First-principles data

compound	space group	case	observed	method	volume [Å³/atom]
14H-silicon carbide	-	-1.6% [11-20] uniaxial strain	unstrained SiC (P3m1): volume 10.35 Å³/atom (diffraction)	PBEsol	10.2
ordered Li4Si0.5Ge0.5O4	Amm2	+1% [010] uniaxial strain	-	rigid-ion Morse (force field)	9.6
As3 Ga2 In1	Imm2	-	-	r2SCAN	24.5
Al2 Mg3 N4	C2/c	biaxial ε_∥ = +1%, (100) plane	-	SevenNet-0 (machine-learned potential)	11.2